Simulation summary

## NaO (No. 189), -2.4% biaxial strain in the (11-20) plane
GGA-PBE results
static k value: 6

## Pt3Pd3Sb2 (No. 119)
AM05 results
remark: doubtful
electronic density of states near the Fermi level (within about 0.2 eV): 0.174 states/eV per atom

## W3NbS4Se4 (P-6m2)
rev-vdW-DF2 results
remark: doubtful: it includes the strain energy of another functional's geometry
ΔH_f: -0.8 eV/atom

## TiSiO4 (No. 216)
r²SCAN results
electron effective mass m*: 3.85 m0

## tetragonal La2CoO4 (I4/mmm), spins ferromagnetic
GGA-PBEsol results
cell volume per atom: 13 Å3/atom
measured: La2CoO4 (Cmce): volume 13.50 Å³/atom (diffraction)

## ZrTi4V2N7 (No. 160), +2% biaxial strain in the (0001) plane
GGA-PBE results
lattice strain perpendicular to the (0001) planes: -1.581 %

## PdNiSi2 (No. 11)
GGA-PBE results
ΔH_f: -0.5 eV/atom

## CuZn3O4 (No. 12)
LDA results
net magnetic moment μ: 0.1 μB per atom

## Ti2GeSi3 (C222)
LDA results
electronic density of states near the Fermi level (within about 0.4 eV): 0.368 states/eV per atom

## SnVN2F2 (No. 6)
PET-OMat-S (machine-learned potential) results
cell volume per atom: 12 Å3/atom

## PdCuNiSn (No. 31)
rev-vdW-DF2 results
ΔH_f: -0.2 eV/atom

## La3Ni13C2 (No. 191)
GGA-PBE results
net magnetic moment μ: 0.0 μB per atom

## LuTaO4 (P-4m2)
AM05 results
remark: doubtful
electron effective mass m*: 0.65 m0

## ZrTiO4 (No. 51), -4.5% biaxial strain in the (001) plane, other dimensions held
rigid-ion Morse (force field) results
energy difference ΔE with respect to the unstrained lattice: 99.22 meV per atom
direction-averaged in-plane stress σ_ip (positive for tension): -30.73 GPa

## K2TaNbO6 (No. 99), -2% biaxial strain in the (001) plane
GGA-PBE results
energy difference ΔE with respect to the unstrained lattice: 10.86 meV per atom
direction-averaged in-plane stress σ_ip (positive for tension): -5.840 GPa

## Ti3NiSi4 (No. 6), +2.25% biaxial strain in the (001) plane
r²SCAN results
electronic density of states near the Fermi level (within about 0.2 eV): 0.448 states/eV per atom

## Ga3P2As (No. 156)
GGA-PBE results
cell volume per atom: 22 Å3/atom

## Ga2Ir (P4/mmm)
rSCAN results
electronic density of states near the Fermi level (within about 0.2 eV): 0.386 states/eV per atom

## NaLiTa2O6 (No. 146)
mBJ results
calculated E_g: 4.6 eV

## WTiO4 (Pmn21), at 2 GPa
r²SCAN results
electronic density of states near the Fermi level (within about 0.4 eV): 0.403 states/eV per atom

## P-AuBr, -1.5% uniaxial strain along [100]
PET-MAD-S 1.6+D3(BJ) (machine-learned potential) results
cell volume per atom: 27 Å3/atom
measured: unstrained AuBr (P42/ncm): volume 28.02 Å³/atom (diffraction)

## Rb2K4V2O7 (Pc)
PBE+U results
largest atomic spin magnetic moment: 0.930 Bohr magnetons

## VPtSi (F-43m), on the lattice of VCoSi
WC results
net magnetic moment μ: 0.2 μB per atom

## TaNbW4 (No. 216)
GGA-PBEsol results
electronic density of states near the Fermi level (within about 0.2 eV): 1.035 states/eV per atom

## ScTaSn2 (No. 31)
GGA-PBE results
electronic density of states near the Fermi level (within about 0.4 eV): 0.496 states/eV per atom

## LuAlO3 (No. 160)
GGA-PBEsol results
bulk modulus B_0: 191 GPa

## Sr2HfGeO6 (Fm-3m), on the lattice of Sr2HfSnO6
GGA-PBEsol results
calculated E_g: 3.2 eV

## Ca2WTeO8 (No. 82)
GGA-PBEsol results
remark: doubtful
directionally averaged hole effective mass (harmonic mean): 2.881 m0

## Cs2SnCdCl6 (No. 123)
LDA results
cell volume per atom: 30 Å3/atom

## BaCuZrO4 (No. 107)
GGA-PBEsol results
a: 3.796 Å
c lattice constant: 12.92 Å
ρ: 6.353 g/cm³
mean nearest-neighbor separation: 2.088 Å
shortest bond length from O to its first coordination sphere: 1.898 Å
longest O–neighbour distance in the first coordination sphere: 2.116 Å

## K5AgSe3 (No. 189), +0.75% biaxial strain in the (0001) plane
GGA-PBEsol results
a: 8.875 Å
c lattice constant: 4.778 Å
ρ: 2.753 g/cm³
mean nearest-neighbor separation: 2.965 Å
shortest bond length from Ag to its first coordination sphere: 2.594 Å
longest Ag–neighbour distance in the first coordination sphere: 2.594 Å

## diamond (C)
r²SCAN+D3(BJ) results
cell volume per atom: 6 Å3/atom
measured: volume 5.67 Å³/atom (diffraction)